According to r2SCAN+SOC, Ta$_2$VC$_3$ (P4/nmm) (same cell size and shape as Ta$_2$NbC$_3$) has a calculated band gap of 0.00 eV.
At the r2SCAN level, Na$_2$YBiO$_4$ (P2/m) (at a pressure of 7.5 GPa) shows a longest distance from Bi to its first shell of neighbours of 2.364 Å and a change in volume of -7.646 %.
According to vdW-DF, LaAg$_2$Au$_2$In (Imm2) (remark: doubtful: it includes the strain energy of another functional's geometry) has a formation energy of -0.35 eV per atom.
At the r2SCAN level, Sc$_2$VPO$_8$ (I$\bar{4}$m2) shows a volume of 11.2 Å³ per atom.
At the r2SCAN level, Co$_2$Ni$_3$Ru$_3$ (Immm) shows a net magnetic moment of 0.70 μB per atom.
At the PBEsol level, RuIrCuAl$_3$ (P2/m) shows a lowest optical phonon at the zone centre (negative if imaginary) of 66.00 cm⁻¹, an electron-phonon coupling constant λ of 0.283 and an electrons' mean free path at 300 K of 12.50 nm.
At the HSE06+D3(BJ) level, TaWMo$_2$S$_8$ (P3m1) ((0001) biaxial strain, ε = +0.5%) shows a volume of 17.2 Å³ per atom.
At the r2SCAN level, Sc2InAlN4 (P2/m) shows a shortest distance from In to its first shell of neighbours of 2.256 Å and a longest distance from In to its first shell of neighbours of 2.262 Å.
According to HSE06, Ti$_3$Au (P4/mmm) has a volume of 17.0 Å³ per atom. Experimentally, Ti3Au (Pm-3m) has a volume of 17.83 Å³/atom (diffraction).
According to N12, gold (Fm$\bar{3}$m) ((111) biaxial strain, ε = -3%) has a density of states within about 0.2 eV of the Fermi level of 0.273 states/eV per atom, a mean Fermi velocity of 13.90 10⁵ m/s, a Drude plasma energy (mean over directions) of 9.096 eV, a Drude plasma energy (in the basal plane) of 9.178 eV, a Drude plasma energy (along c) of 8.928 eV and a resistivity times mean free path, ρλ (mean over directions) of 8.365 10⁻¹⁶ Ω m². Experiment gives unstrained Au (Fm-3m) a plasma energy of 8.7 eV and a plasma energy of 8.6 eV (Drude model).
According to PBEsol, La6LuScO2 (Fm-3m) has a formation energy of -1.18 eV per atom.
According to r2SCAN, ZnAlBSe$_4$ (I$\bar{4}$) has a density of 4.524 g/cm³, a mean distance to the nearest neighbour of 2.178 Å, a lattice constant a of 5.596 Å, a lattice constant c of 9.825 Å and a mean distance from the Se site to its first shell of neighbours of 2.077 Å.